Simulation summary

Cd2Zn2S3Te (Pm) | DFT (r2SCAN) | a-axis lattice constant: 6.734 Å | b: 4.114 Å | c-axis length: 7.091 Å
disodium acetylide (NaC) (No. 71), Mg_Na center, substitution level 1/16 | DFT (r2SCAN) | a-axis lattice constant: 4.068 Å | b: 5.318 Å | c-axis length: 6.307 Å | average of the 6 shortest interatomic distances from the doping site: 2.385 Å | atomic volume change ΔΩ/Ω0: -3.042 %
WMoSiGe3 (No. 38) | DFT (r2SCAN) | a-axis lattice constant: 4.655 Å | b: 4.661 Å | c-axis length: 8.092 Å
CrMnAs (No. 129), Zn_Mn center, substitution level 1/8 | DFT (PBEsol) | a-axis lattice constant: 3.635 Å | c-axis length: 6.035 Å | average of the 9 shortest interatomic distances from the doping site: 2.617 Å | atomic volume change ΔΩ/Ω0: 2.124 %
MgZnSn (No. 36) | DFT (r2SCAN) | a-axis lattice constant: 4.469 Å | b: 7.751 Å | c-axis length: 7.319 Å
iron trigallide (FeGa3) (No. 136), Sc_Fe center, substitution level 1/8 | DFT (r2SCAN) | a-axis lattice constant: 6.321 Å | c-axis length: 6.463 Å | average of the 9 shortest interatomic distances from the doping site: 2.644 Å | atomic volume change ΔΩ/Ω0: 3.916 %
Rh5Te8 (No. 164), P_Te center (3-fold site), substitution level 1/16 | DFT (r2SCAN) | a-axis lattice constant: 7.911 Å | c-axis length: 5.639 Å | average of the 3 shortest interatomic distances from the doping site: 2.305 Å | atomic volume change ΔΩ/Ω0: -0.123 %
Ca3MgO4 (No. 65), Sb_Mg center, substitution level 1/4 | DFT (r2SCAN) | a-axis lattice constant: 6.609 Å | b: 9.376 Å | c-axis length: 3.397 Å | average of the 6 shortest interatomic distances from the doping site: 2.478 Å | atomic volume change ΔΩ/Ω0: 3.533 %
CaLa2Ir (No. 160) | DFT (r2SCAN) | a-axis lattice constant: 4.200 Å | c-axis length: 29.80 Å
Hf2Ni9Sn (P4/mmm) | DFT (r2SCAN) | a-axis lattice constant: 3.695 Å | c-axis length: 11.04 Å
W2TiMoS8 (No. 25), O_S center (next to 2 Mo and 1 W), substitution level 1/32 | r2SCAN+D3(BJ) | a-axis lattice constant: 3.180 Å | b: 12.22 Å | c-axis length: 5.553 Å | average of the 3 shortest interatomic distances from the doping site: 2.068 Å | atomic volume change ΔΩ/Ω0: -0.741 %
rhombohedral β-CuCNS | DFT (r2SCAN) | a-axis lattice constant: 3.788 Å | c-axis length: 16.38 Å [measured: a = 3.857, c = 16.449 Å (3-layer polytype, powder X-ray diffraction)]
In2Ga2PAs3 (No. 6) | DFT (r2SCAN) | a-axis lattice constant: 7.171 Å | b: 4.110 Å | c-axis length: 13.68 Å
Ag5In3 (No. 156), Ni_Ag center (site 3 of 5), substitution level 1/20 | DFT (r2SCAN) | a-axis lattice constant: 3.110 Å | c-axis length: 19.00 Å | average of the 12 shortest interatomic distances from the doping site: 2.913 Å | atomic volume change ΔΩ/Ω0: -0.768 %
TiNbCo4Al2 (No. 115), Zr_Nb center, substitution level 1/4 | DFT (r2SCAN) | a-axis lattice constant: 3.545 Å | c-axis length: 8.086 Å | average of the 12 shortest interatomic distances from the doping site: 2.681 Å | atomic volume change ΔΩ/Ω0: 0.869 %
GeSb4Se4 (No. 164), In_Ge center, substitution level 1/4 | r2SCAN+rVV10 | a-axis lattice constant: 4.104 Å | c-axis length: 16.73 Å | average of the 6 shortest interatomic distances from the doping site: 2.931 Å | atomic volume change ΔΩ/Ω0: 0.046 %
Zr3Ta2WC6 (No. 1) | DFT (PBEsol) | a-axis lattice constant: 3.204 Å | b: 6.410 Å | c-axis length: 7.144 Å
SrCa2PbTe4 (No. 10), I_Te center (next to 3 Ca, 1 Pb and 2 Sr), substitution level 1/16 | DFT (r2SCAN) | a-axis lattice constant: 7.964 Å | b: 4.632 Å | c-axis length: 7.983 Å | average of the 6 shortest interatomic distances from the doping site: 3.396 Å | atomic volume change ΔΩ/Ω0: 0.461 %
Ta3W2Mo2P7 (No. 156) | DFT (r2SCAN) | a-axis lattice constant: 3.269 Å | c-axis length: 22.69 Å
Ge9Si5 (No. 8) | DFT (r2SCAN) | a-axis lattice constant: 6.835 Å | b: 3.946 Å | c-axis length: 22.66 Å
Mg2Hf2Pt3 (No. 160) | DFT (r2SCAN) | a-axis lattice constant: 4.517 Å | c-axis length: 21.98 Å
Ti5NbC3N3 (No. 156) | DFT (r2SCAN) | a-axis lattice constant: 3.042 Å | c-axis length: 14.99 Å
8H-carborundum, Nb_Si center (site 2 of 4), with 12.5% niobium | DFT (r2SCAN) | a-axis lattice constant: 3.106 Å | c-axis length: 20.70 Å | average of the 4 shortest interatomic distances from the doping site: 2.072 Å | atomic volume change ΔΩ/Ω0: 4.685 %
InAl5N4As2 (No. 146) | DFT (r2SCAN) | a-axis lattice constant: 6.016 Å | c-axis length: 18.11 Å